First-principles data

Within DD-PBE0, Al2Mg3SiO8 in Cm is found to have a calculated band gap Eg of 6.68 eV. Within EAM (force field), Ni5AgCo2 in P2 (+0.75% biaxial strain in the (001) plane) is found to have a V/N of 12.0 Å³/atom. Within DFT (r2SCAN), NiLiC2O6 in R-3 is found to have a density of electronic states g(E) within roughly 0.2 eV on either side of the Fermi level of 0.318 states/eV per atom, a spin polarisation in the vicinity of the Fermi level of 100 % and a highest spin magnetic moment among all atomic sites of 1.219 μ_B. Within SevenNet-0 (machine-learned potential), TaMg3O4 in Cmmm is found to have a maximum zone-centre vibrational frequency of the computational cell of 554.7 1/cm. Within hybrid DFT (HSE06), InScCu2O4 in R-3m is found to have a calculated direct gap Eg,dir of 2.844 eV, a GH of 45.54 GPa, a VRH-averaged elastic modulus E of 123.5 GPa, a C11 of 209.5 GPa, a C12 of 75.61 GPa and a C13 of 100.1 GPa. Within DFT (r2SCAN), CuFr2Cl5 in P4/mmm is found to have a total magnetic moment per atom of 0.15 Bohr magnetons per atom. Ge3Si6C5 in R3m (at 3 GPa) was studied in r2SCAN+rVV10, where its calculated band gap Eg equals 0.00 eV. MnFe3Al2 in Cmmm (at 2 GPa) was studied in vdW-DF2, where its density of electronic states g(E) within roughly 0.2 eV on either side of the Fermi level equals 0.980 states/eV per atom, its spin polarisation in the vicinity of the Fermi level equals 39.68 % and its highest spin magnetic moment among all atomic sites equals 1.466 μ_B. RuPrBa2O6 in I4/mmm was studied in hybrid DFT (HSE06), where its total magnetic moment per atom equals 0.30 Bohr magnetons per atom. Within DFT (r2SCAN), Ga7P4Sb3 in R3m (+1.5% biaxial strain in the (11-20) plane) is found to have a strain energy per atom of 4.520 meV per atom and an average in-plane stress (σxx + σyy)/2 (tensile > 0) of 2.153 GPa. Ag6CuCo5 in Cmmm was studied in SevenNet-0 (machine-learned potential), where its lowest zone-centre optic mode frequency (negative when imaginary) equals 36.10 1/cm. Within PET-OMAD-S+D3(BJ) (machine-learned potential), SnBiSe3 in R-3 is found to have a lowest zone-centre optic mode frequency (negative when imaginary) of 29.38 1/cm. Within vdW-DF3-opt2, MgZnS2 in P-4m2 (+1.5% biaxial strain in the (001) plane) is found to have a V/N of 21.3 Å³/atom. Within rMS-RPBEl, PdCaP in P63/mmc is found to have a calculated band gap Eg of 0.00 eV. PtEuGe3 in I4mm was studied in MACE-MPA-0 (machine-learned potential), where its V/N equals 20.7 Å³/atom. Experiment gives it a volume of 20.05 Å³/atom (293 K, diffraction). Within SG4, AlB4NP4 in R3m (at 5 GPa) is found to have a density of electronic states g(E) within roughly 0.2 eV on either side of the Fermi level of 0.242 states/eV per atom.